Computed values

[r2SCAN+D3(BJ)] C4H6N2Te2Ge (space group Pmmn, No. 59), at p = 3 GPa: lowest optical phonon frequency at Γ (imaginary shown as negative) = 30.06 cm-1
[r2SCAN] Ca2GeO4 (space group P2_1/c, No. 14) (remark: doubtful): harmonic average of the effective mass of holes over crystal directions = 3.664 mₑ
[PBEsol] Sr2Pt4Ga3Al (space group P-4m2), +2% uniaxial strain along [001], other dimensions held: calculated bandgap energy = 0.00 eV
[SevenNet-l3i5 (machine-learned potential)] AlAgTe2 (space group Amm2, No. 38): average volume per atom = 31.9 Å³ per atom [measured: AlAgTe2 (I-42d): volume 29.31 Å³/atom (diffraction)]
[r2SCAN] Ni3Si (space group Fm-3m): average volume per atom = 10.5 Å³ per atom
[r2SCAN] Cu3Au-type Ir3Ti, at p = 2 GPa: a = 3.843 Å, D_calc = 18.27 g cm⁻³, mean distance to the closest neighbouring atom = 2.717 Å, smallest first-neighbour distance of iridium = 2.717 Å, longest Ir bond length in the first coordination shell = 2.717 Å, dilatation ΔV/V = -0.618 % [measured: Ir3Ti (AuCu3 type, Pm-3m) at ambient pressure: a = 3.845 Å]
[PBEsol+DMFT] TiTa (space group P4/nmm, No. 129), -3% equibiaxial strain in (100): long-time d-shell moment in the paramagnet (maximum over sites) = 0.313 μB, largest unscreened (instantaneous) d-shell local moment = 1.662 μB, effective mass enhancement = 1.174
[LDA] Mn6BGe2 (space group P-62m, No. 189), +1.5% uniaxial deformation along [11-20]: magnetic moment = 1.66 μB/atom
[r2SCAN] Ni3PdZr2HfSb4 (space group Pm, No. 6), -1.6% equibiaxial strain in (001): a = 6.690 Å, lattice constant b = 4.127 Å, c = 7.576 Å, D_calc = 8.982 g cm⁻³, mean distance to the closest neighbouring atom = 2.590 Å, smallest first-neighbour distance of hafnium = 2.758 Å
[LDA] NiInF6 (space group R-3, No. 148), FM ordering: magnetic moment = 0.13 μB/atom
[PBEsol] SnNiCr (space group F-43m, No. 216) (remark: not the ground state): density of states within about 0.2 eV of the Fermi energy = 1.136 states/eV per atom, average electron speed at the Fermi level = 1.229 10⁵ m/s, electron spin polarization in an energy window around EF = 68.69 %, isotropic shear modulus μ (Hill approximation) = 46.12 GPa, VRH Young's modulus = 122.4 GPa, elastic tensor component C11 = 181.1 GPa
[rVV10] CO2 (space group R-3m) (remark: doubtful: two programs disagree under rVV10): average volume per atom = 13.7 Å³ per atom [measured: CO2 (Pa-3): volume 14.82 Å³/atom (150 K, diffraction)]
[r2SCAN] Ca2PbNP (space group P4/mmm, No. 123): calculated bandgap energy = 0.00 eV
[rev-vdW-DF2] Pb2CdMgO4 (space group Pmm2, No. 25), at the lattice parameters of MgCdSn2O4: photon energy at which the absorption coefficient reaches 10 μm⁻¹ = 1.472 eV, reflectivity at 589 nm = 31.23 %, index of refraction at 589 nm = 2.623, extinction coefficient k at 589 nm = 1.460, index of refraction at 193 nm = 1.535, extinction coefficient k at 193 nm = 1.254
[r2SCAN+rVV10] Ti2SSe3 (space group Pm): mean bond length between the Ti site and its 6 nearest neighbours = 2.520 Å
[HSE06] CuUC2 (space group P4/nmm, No. 129) (remark: doubtful): formation energy = -0.12 eV per atom
[HSE06] Zn2Mg5Se3Te4 (space group R3m, No. 160): calculated bandgap energy = 2.29 eV
[PET-OMat-S (machine-learned potential)] Ag2Ni3Rh (space group Amm2, No. 38): average volume per atom = 13.7 Å³ per atom
[LDA] Fe4Al3Ge (space group P4/mmm): density of states within about 0.2 eV of the Fermi energy = 1.081 states/eV per atom, electron spin polarization in an energy window around EF = -26.82 %, highest spin magnetic moment among all atomic sites = 0.551 μB
[PBE] Ni3Mg2B (space group P4_332, No. 212): formation energy = -0.24 eV per atom
[B3LYP] anatase TiO2, -2% equibiaxial strain in (001): calculated bandgap energy = 4.23 eV [measured: unstrained TiO2 (anatase, I41/amd): band gap 3.23 eV]
[r2SCAN] BeHg3S2Se2 (space group R3m), on the lattice of BeCd3S2Se2: mean distance to the closest neighbouring atom = 2.412 Å, mean bond length between the Hg site and its 4 nearest neighbours = 2.581 Å
[GFN1-xTB (tight binding)] HgPb5SeTe5 (space group P3m1, No. 156): elastic tensor component C44 = 88.27 GPa, isotropic Poisson ratio (VRH) = 0.299, polycrystalline longitudinal sound velocity = 3.948 km s⁻¹, speed of sound (shear waves, polycrystal) = 2.112 km s⁻¹, elastic Debye temperature θD = 228.9 K
[MS2] CdGeO3 perovskite: calculated bandgap energy = 1.39 eV
[PBEsol] Al6CuRu2 (space group C2/m, No. 12), at p = 10 GPa: density of states within about 0.2 eV of the Fermi energy = 0.197 states/eV per atom
[rev-vdW-DF2] TaNaI6 (space group C2/m, No. 12), -1% equibiaxial strain in (010): average volume per atom = 37.8 Å³ per atom
[TASK] BaCO3 (space group Pmmn, No. 59) (remark: doubtful): harmonic average of the effective mass of holes over crystal directions = 2.340 mₑ
[PET-OMat-S (machine-learned potential)] ZnAuRhV (space group I-4m2, No. 119) (remark: without LO-TO splitting): maximum zone-center phonon frequency (no LO-TO splitting) = 208 cm-1
[PET-OMat-S (machine-learned potential)] Ni15Fe4Mn (space group P4/mmm, No. 123): incompressibility = 165 GPa
[r2SCAN] TaLi3Se4 (space group I-42m, No. 121): formation energy = -1.19 eV per atom
[PET-OMat-S (machine-learned potential)] SnCo2SeS2 (space group C2/m): incompressibility = 69 GPa
[PBEsol] InFe2Si (space group P4/mmm, No. 123), at the lattice parameters of Fe2AlSi: mean distance to the closest neighbouring atom = 2.360 Å, mean bond length between the In site and its 14 nearest neighbours = 2.633 Å